First-principles data

1. CaGeTe2 in P4/mmm, no. 123: r²SCAN bulk modulus 45 GPa
2. InO6Sc2Ti in R3, no. 146, at p = 6 GPa: r²SCAN net magnetic moment 0.10 μB per atom
3. Pd5Pt4 in C2/m, no. 12, in the Pd5Au4 lattice: PBEsol density of states within about 0.2 eV of the Fermi level 2.052 states/eV per atom
4. Co3Hf2Y2 in R-3m, no. 166: SevenNet-0 (machine-learned potential) (remark: doubtful: it relaxed to a cell whose proportions differ from the given one's by over 8%) shear modulus (Hill average) 20.57 GPa, Young's modulus (Hill average) 57.11 GPa, elastic constant C11 126.7 GPa, elastic constant C12 87.64 GPa, elastic constant C13 74.60 GPa, elastic constant C33 81.65 GPa
5. Na3N in Pm-3m: LDA density of states within about 0.2 eV of the Fermi level 0.667 states/eV per atom, mean Fermi velocity 1.295 10⁵ m/s, shear modulus (Hill average) 13.56 GPa, Young's modulus (Hill average) 34.70 GPa, elastic constant C11 66.48 GPa, elastic constant C12 6.10 GPa
6. Ge6Se5Te in C2/m, no. 12: r²SCAN volume 23.5 Å³ per atom
7. ordered Sc0.2Al0.8N in Immm, no. 71, -1.2% equibiaxial strain in (001): r²SCAN mean electron effective mass 0.52 electron masses
8. FeB-type titanium monosilicide, shear strain of +4.5% between the [010] and [001] directions: PBEsol+DMFT largest lasting moment of a d shell in the paramagnet 0.066 μB, largest instantaneous moment of a d shell 1.637 μB, mass enhancement of the quasiparticles 1.136
9. Pb2MgSnSe2S2 in Pm, on the lattice of Pb2CdSnSe2S2: MS-B86bl calculated band gap 0.00 eV
10. Ru2Cu3 in R-3m: r2SCAN+rVV10 calculated band gap 0.00 eV
11. B6Mo2Sc in P6/mmm, no. 191: r2SCAN+rVV10 density of states within about 0.4 eV of the Fermi level 0.391 states/eV per atom
12. C7H8N4S in P2_1, no. 4, at p = 1 GPa: HSE06+D3 calculated band gap 3.49 eV
13. Ag8Pb in I4/mmm: r2SCAN+rVV10 (remark: doubtful: the k-mesh, or the interpolation on it, may be too coarse) density of states within about 0.2 eV of the Fermi level 0.215 states/eV per atom
14. Al6CoRh5 in Cmmm, no. 65: SevenNet-l3i5 (machine-learned potential) volume 13.3 Å³ per atom
15. ordered NbPtSe2.5Te1.5 in P3m1, no. 156: rVV10 formation energy -0.42 eV per atom
16. ScBiO3 in Cc, at 5 GPa: PET-MAD-S 1.6 (machine-learned potential) volume 13.1 Å³ per atom [expt.: ScBiO3 (C2) at ambient pressure: volume = 13.73 Å³/atom (diffraction)]
17. Hf5W4 in P-3m1, no. 164: PET-OMat-S (machine-learned potential) shear modulus (Hill average) 42.29 GPa, Young's modulus (Hill average) 115.7 GPa, elastic constant C11 215.2 GPa, elastic constant C12 120.0 GPa, elastic constant C13 106.5 GPa, elastic constant C33 213.7 GPa
18. Rh5CuAl6 in Cmmm: r²SCAN bulk modulus 199 GPa
19. AsPd5Sc in P4/mmm, no. 123: HSE06 formation energy -0.92 eV per atom
20. Mn2Ga2Si in P-3m1, spins ferromagnetic: mBEEF density of states within about 0.4 eV of the Fermi level 0.499 states/eV per atom, spin polarisation near the Fermi level -20.95 %, largest spin moment on one atom 2.384 μB
21. Be3MgSe4 in P-43m, no. 215, +3% equibiaxial strain in (001): PBEsol+D3(BJ) calculated band gap 2.36 eV
22. Fe3NiSi4 in R3, no. 146: SevenNet-l3i5 (machine-learned potential) formation energy -0.57 eV per atom
23. InLa2O6Sc in P2_1/c, no. 14: PBEsol mean electron effective mass 0.60 electron masses
24. Co5NiRh4 in P-6m2, no. 187: MACE-MPA-0 (machine-learned potential) formation energy 0.09 eV per atom